First-principles data

With DFT (PBEsol), we obtain for HfZrC$_{2}$ (P4/nmm) a heat of formation of -0.98 eV atom⁻¹. Calculations on InGa$_{2}$N$_{3}$ (Cm) (under biaxial strain of +2% in the (100) plane, other dimensions fixed) with DFT (PBE) yield a total energy per atom referenced to zero strain of 11.48 meV atom⁻¹ and a half-trace of the in-plane stress tensor (compression negative) of 6.819 GPa. With PBE0, we obtain for ScN (P63/mmc) (started as NiAs type) a calculated minimum direct band gap of 1.816 eV. Measurements on ScN (rock-salt, Fm-3m) find a smallest direct gap of 2.1 eV. Calculations on AgCu$_{3}$Ni$_{2}$Sn$_{2}$ (R3m) (10 GPa) with MS2 yield a N(E) within ~0.2 eV of E$_{F}$ of 0.356 states/eV per atom. Calculations on B2 YRh ([001] axis strained uniaxially by -1.5%) with revPBE yield a N(E) within ~0.2 eV of E$_{F}$ of 0.539 states/eV per atom, a total energy per atom referenced to zero strain of 0.581 meV atom⁻¹ and a uniaxial normal stress (compression negative) of -1.044 GPa. With DFT (PBEsol), we obtain for Cs2CdZnO3 (Pc) (+3% biaxial strain in the (100) plane) (remark: doubtful) a harmonic average of the effective mass of holes over crystal directions of 1.807 m_e. With DFT-LDA, we obtain for Ga4Se3S (P3m1) (remark: doubtful: it includes the strain energy of another functional's geometry) a heat of formation of -0.61 eV atom⁻¹. With HSE06@PBE, we obtain for MgZnTe2 (P3m1) (+1.2% biaxial strain in the (0001) plane) a calculated energy gap of 2.19 eV. Calculations on Cr$_{2}$As (P4/nmm) (-2% (001) biaxial strain) with PET-OMat-S (machine-learned potential) yield an average volume per atom of 13.0 Å3/atom. When unstrained Cr2As (P4/nmm) is measured, the volume is 13.64 Å³/atom (diffraction). Calculations on ZrAg (R$\bar{3}$m) with MEAM (force field) yield a Hill shear modulus of 33.84 GPa, a VRH-averaged elastic modulus E of 90.76 GPa, a total-energy difference E − E_P4/nmm of 59.47 meV atom⁻¹, a Hill-averaged Poisson ratio of 0.341, a longitudinal sound velocity v$_{l}$ (polycrystalline) of 4.154 km/s and a transverse acoustic velocity v$_{T}$ in polycrystalline form of 2.041 km/s. With SCAN, we obtain for Pt$_{4}$GeSi$_{3}$ (R3m) a N(E) within ~0.2 eV of E$_{F}$ of 0.228 states/eV per atom. Calculations on A-Gd$_{2}$O$_{3}$ (+0.5% (0001) biaxial strain) with DFT (PBEsol) yield a largest local spin magnetic moment μ$_{spin}$ of 6.778 μ_B, a total energy per atom referenced to zero strain of 0.507 meV atom⁻¹ and a half-trace of the in-plane stress tensor (compression negative) of 1.336 GPa. With DFT (PBE), we obtain for Nb$_{2}$CN (Imma) ([100] axis strained uniaxially by +1%) an average volume per atom of 11.1 Å3/atom. With vdW-DF, we obtain for HfTiSi$_{2}$ (Pmc2$_{1}$) (+3% (001) biaxial strain) a calculated energy gap of 0.00 eV. With PET-OMat-S (machine-learned potential), we obtain for Hf$_{2}$Zr$_{2}$TiN$_{5}$ (Immm) a heat of formation of -1.78 eV atom⁻¹. With DFT-LDA, we obtain for CoNi$_{2}$Cu$_{2}$ (R3m) (15 GPa) a net magnetic moment μ of 0.40 μB per atom. With r2SCAN+D3(BJ), we obtain for WZrS$_{2}$Te$_{2}$ (P$\bar{6}$m2) a heat of formation of -0.89 eV atom⁻¹. With r2SCAN+rVV10, we obtain for zinc-blende PbTe (F-43m) an average volume per atom of 47.4 Å3/atom. Experiment gives PbTe (Fm-3m) a volume of 29.18 Å³/atom (diffraction). With rSCAN, we obtain for BaPbZr2O6 (Pmm2) (-1.5% biaxial strain in the (001) plane) a CBM effective mass of 0.67 m_e. Calculations on a 2D slab of MoSe$_{2}$ with DFT (PBEsol) (remark: without LO-TO splitting) yield a highest phonon wavenumber at q = 0 (without LO–TO splitting) of 356 1/cm. With HSE06@PBE, we obtain for W$_{2}$Mo$_{2}$Se$_{3}$Te$_{5}$ (P3m1) a calculated energy gap of 0.93 eV. Calculations on CdZnS$_{2}$ (P3m1) ([0001] axis strained uniaxially by -3.6%) with DFT (PBEsol) (remark: without LO-TO splitting) yield a highest phonon wavenumber at q = 0 (without LO–TO splitting) of 336 1/cm. Calculations on MnSe (P6$_{3}$/mmc) (4 GPa) with DFT (PBEsol) (remark: not the ground state) yield a lowest zone-center optical phonon frequency (negative if imaginary) of 154.0 1/cm. With DFT (r2SCAN), we obtain for Ta$_{5}$Pt$_{3}$Si$_{8}$ (Pm) (+1.5% (001) biaxial strain) an a of 6.699 angstrom, a unit-cell edge length b of 3.587 angstrom, a c lattice constant of 10.22 angstrom, a density ρ of 11.63 g cm⁻³, a mean nearest-neighbour (NN) spacing of 2.480 angstrom and a shortest Si–neighbor distance in the first coordination shell of 2.343 angstrom. Calculations on Ag$_{3}$Cu$_{3}$Sn$_{2}$ (Pm) (-3% (001) biaxial strain) with DFT (PBEsol) yield a N(E) within ~0.2 eV of E$_{F}$ of 0.269 states/eV per atom, a total energy per atom referenced to zero strain of 13.09 meV atom⁻¹ and a half-trace of the in-plane stress tensor (compression negative) of -3.374 GPa. With PET-OMAD-S+D3(BJ) (machine-learned potential), we obtain for defect chalcopyrite ZnGa$_{2}$S$_{4}$ (I$\bar{4}$) (-2% (001) biaxial strain) an average volume per atom of 19.1 Å3/atom. Calculations on TiWO5 (Pm) with PET-OMat-S (machine-learned potential) (remark: without LO-TO splitting) yield a highest phonon wavenumber at q = 0 (without LO–TO splitting) of 806 1/cm. With DFT (PBEsol), we obtain for Ba$_{2}$AsTaO$_{6}$ (Pmm2) an average volume per atom of 14.1 Å3/atom. Calculations on HfZr3C2N2 (Pmm2) with DFT (PBEsol) yield a N(E) within ~0.2 eV of E$_{F}$ of 0.197 states/eV per atom. With DFT (PBE), we obtain for Sr2ScS3F (I4mm) (at 3 GPa) (remark: doubtful) a CBM effective mass of 0.37 m_e. With DFT (PBE), we obtain for GaP (in the AlP lattice) a calculated energy gap of 1.57 eV. Measurements on unstrained GaP (F-43m) find a band gap of 2.2 eV (surface-barrier photoresponse). Calculations on CoNi$_{2}$Ag$_{3}$ (Cm) with PET-OMat-S (machine-learned potential) yield a heat of formation of 0.38 eV atom⁻¹.